First-principles data

| crystal | symmetry | system | method | remark | highest optical phonon frequency at Γ [1/cm] | expt. |
|---|---|---|---|---|---|---|
| Sr2TeI2 | No. 164 | - | r²SCAN+D3(BJ) | without LO-TO splitting | 154 | - |
| Ni4BC | No. 123 | - | DFT-r2SCAN | without LO-TO splitting | 600 | - |
| gallium nitride (GaN) | - | - | PBE0 | without LO-TO splitting | 710 | highest zone-centre phonon = 692 cm⁻¹ (300 K, inelastic x-ray scattering) |
| CaCo2SiSb | No. 107 | biaxial ε_∥ = -1.2%, (001) plane | DFT-HSE06 | without LO-TO splitting | 400 | - |
| lithium calcium borate (LiCaBO3) | No. 2 | - | DFT-r2SCAN | without LO-TO splitting | 1273 | - |
| CaZrPt2Sn | No. 119 | - | DFT-r2SCAN | without LO-TO splitting | 215 | - |
| AuAlS2 | I4/mcm | - | PET-OMat-S (machine-learned potential) | without LO-TO splitting | 467 | - |
| K2PoI6 | No. 87 | - | PET-MAD-S 1.6 (machine-learned potential) | without LO-TO splitting | 144 | - |
| copper indium diselenide (CuInSe2) | No. 115 | biaxial ε_∥ = -1.5%, (001) plane | DFT-r2SCAN | without LO-TO splitting | 214 | unstrained CuInSe2 (I-42d): highest zone-centre phonon = 212 cm⁻¹ (unpolarised far-infrared reflectivity) |
| Rb2NaP | No. 194 | biaxial ε_∥ = -0.75%, (0001) plane | DFT-PBEsol | without LO-TO splitting | 178 | - |
| CdHgZnS3 | No. 8 | - | PET-OMat-S (machine-learned potential) | without LO-TO splitting | 295 | - |
| Li2Na2ZrS3Se | No. 1 | - | DFT-r2SCAN | without LO-TO splitting | 387 | - |
| magnesium sulfide (MgS) | No. 160 | keeping the MgSe lattice | DFT-PBEsol | without LO-TO splitting | 314 | unstrained MgS (Fm-3m): highest zone-centre phonon = 240 cm⁻¹ (infrared spectroscopy) |
| BiO2 | C2/c | +3% uniaxial strain along [001], other dimensions held | DFT-PBEsol | without LO-TO splitting | 628 | - |
| NiCu3Ag2 | P-3m1 | - | DFT-PBEsol | without LO-TO splitting | 274 | - |
| W3RuN4 | No. 164 | - | PET-MAD-S 1.6 (machine-learned potential) | without LO-TO splitting | 559 | - |